First-principles data

L10 iron platinum by DFT-LDA => volume 13.0 Å³ per atom [measured: volume 13.70 Å³/atom (diffraction)]
tetragonal WPd₆Ga in P4/mmm, +1% (100) biaxial strain by DFT (r2SCAN) => volume 14.9 Å³ per atom
monoclinic Ba₄Zn₂PNAs₂ in Pm, -1.5% (001) biaxial strain by SevenNet-l3i5 (machine-learned potential) => volume 29.5 Å³ per atom
rhombohedral La₂NiCdO₆ in R-3, R-3 ordering, 50% unlike pairs by PET-MAD-S 1.6+D3(BJ) (machine-learned potential) => volume 12.7 Å³ per atom
hexagonal Fe₂Pt₇ in P-62m by DFT (PBEsol) => volume 14.5 Å³ per atom
PtAg2Au2 in Cm by hybrid DFT (HSE06) => volume 17.0 Å³ per atom
monoclinic SOI₂ in P2₁/c, at 1 GPa by PET-OMat-S+D3(BJ) (machine-learned potential) => volume 27.3 Å³ per atom
monoclinic Fe₂Pd₃Ni in C2/m by MACE-MPA-0 (machine-learned potential) => volume 13.9 Å³ per atom
rhombohedral Au₄B in R-3m, -0.8% (0001) biaxial strain by DFT (PBEsol) => volume 15.9 Å³ per atom
monoclinic HgMg₂Zn₂SeTe₄ in Cm by PET-OMAD-S (machine-learned potential) => volume 30.1 Å³ per atom
ilmenite-type CuVO₃ in R-3, uniaxial strain ε = +3% along [0001] by DFT (r2SCAN) => volume 10.1 Å³ per atom
tetragonal LaRhAl₄Si₂ in P4/mmm by vdW-DF3-opt1 => volume 18.0 Å³ per atom
monoclinic FeCo₃Pt₄Ni₆ in Pm by DFT (PBEsol) => volume 12.1 Å³ per atom
rhombohedral LaCuN₃ in R-3m by DFT (r2SCAN) => volume 11.7 Å³ per atom
trigonal CdZn₂O₃ in P3m1, +0.75% (10-10) biaxial strain by DFT (r2SCAN) => volume 13.3 Å³ per atom
rhombohedral CGa₄F₆O in R3m, at 1 GPa by r2SCAN+D4 => volume 16.5 Å³ per atom
trigonal SnPtS₄ in P3m1, -3% (0001) biaxial strain by PET-OMAD-S+D3(BJ) (machine-learned potential) (remark: doubtful: it relaxed to a cell whose proportions differ from the given one's by over 8%) => volume 18.3 Å³ per atom
CoNiCu in P3m1 by EAM (force field) => volume 11.3 Å³ per atom
orthorhombic LaSc₃O₆ in Imm2, -1% (010) biaxial strain by DFT (PBEsol) => volume 12.2 Å³ per atom
tetragonal NbRu₂Ni₃Al₄ in P4mm by SevenNet-0 (machine-learned potential) => volume 13.3 Å³ per atom
Ni5SnAs2 in Immm by r2SCAN+rVV10 => volume 13.3 Å³ per atom
orthorhombic Ca₂Nb₂SnGe in Cmcm, uniaxial strain ε = +0.5% along [010] by hybrid DFT (HSE06) => volume 23.6 Å³ per atom
rhombohedral Mn₂CrGeS₆ in R3 by DFT (r2SCAN) => volume 18.0 Å³ per atom
trigonal Zn₇HgSe₇Te in P3m1, uniaxial strain ε = -1% along [0001] by Stillinger-Weber (force field) => volume 24.0 Å³ per atom